Formula; Symmetry; System; Functional; Remark; Electron affinity (EA) [eV]; experiment
Ba2Mn2As2O; C2/m; (001) facet, terminated by Ba over As, from the bulk band edges; HSE; -; 1.77; -
C4H6O7Sr; P21; (10-1) facet, terminated by H (out of CH) over 2 O, H, H, O, C, C (out of CH) and H, from the bulk band edges; HSE; -; 1.62; -
delafossite CuScO2; R-3m; (11-20) facet, terminated by CuScO2 over CuScO2, from the bulk band edges; r²SCAN; -; 1.73; -
MgZn4O5; P3m1; (10-10) facet, terminated by Mg2Zn3O5 over Zn5O5, from the bulk band edges; r²SCAN; -; 4.15; Zn0.8Mg0.2O (P63mc): electron affinity 3.7 eV (film, UPS and UV-vis Tauc gap)
NaNb3O8; Ibam; (011) facet, terminated by O over O and 2 O, from the bulk band edges; r²SCAN; -; 4.90; -
YScN2; R-3m; (10-17) surface, ending in half a plane of Sc over N, from the bulk band edges; HSE; -; 2.30; -
PtSnO4; I41md; (110) facet, terminated by 2 O over PtSn, from the bulk band edges; HSE; -; 5.43; -
α-AgGaO2; R-3m; (01-15) surface, ending in half a plane of Ag over O, from the bulk band edges; r²SCAN; -; 3.87; -
MnHfO3; R-3; (0001) facet, terminated by Mn over 3 O, from the bulk band edges; HSE; -; 0.67; -
AuSc3O6; P-1; (100) surface, ending in O over Sc, from the bulk band edges; HSE; -; 3.05; -
La3AlVS7; P63; (10-10) facet, terminated by S over S and La, from the bulk band edges; HSE; -; 2.93; -
SrCuF4; I4/mcm; (101) surface, ending in F over Sr, from the bulk band edges; HSE; -; 1.95; -
CuAs2O6; C2/c; (100) facet, terminated by O over O, As and O, from the bulk band edges; HSE; -; 6.36; -
Sr2GeF8; C2/m; (20-1) facet, terminated by F over F and Sr, from the bulk band edges; r²SCAN; -; 3.36; -
Nb2RuPdSn2; I-42d; (001) facet, terminated by RuPd over Nb2Sn2, from the bulk band edges; r²SCAN; -; 3.57; -
petedunnite (CaZnSi2O6); -; (11-1) facet, terminated by Si over 2 O, from the bulk band edges; HSE; -; 1.68; -
chalcopyrite ZnGeSb2; I-42d; (101) facet, terminated by a half-occupied layer of Sb over Zn, Sb and Ge, from the bulk band edges; HSE; -; 3.70; -
Zn2Sn2Sb3P; C2; (001) facet, terminated by a half-occupied layer of Sb over Zn, from the bulk band edges; r2SCAN+rVV10; -; 4.01; -
BaLa2Te4; Cmcm; (001) facet, terminated by Te over La, from the bulk band edges; HSE; -; 4.05; -
La2BiCuS5; Pnma; (101) facet, terminated by a half-occupied layer of S over S, from the bulk band edges; HSE; -; 4.54; -
Nd2HgO4; C2/m; (311) facet, terminated by NdO over O, from the bulk band edges; r²SCAN; 4f levels left out; 2.39; -
SrAs2O6; P63/mcm; (10-12) facet, terminated by 2 O over As, from the bulk band edges; HSE; -; 3.18; -
BaLa2S4; Pnma; (102) facet, terminated by BaS over Ba, from the bulk band edges; HSE; -; 2.42; -
In3AlAs4; P-43m; (100) facet, terminated by a half-occupied layer of In over 2 As, from the bulk band edges; HSE; -; 3.96; -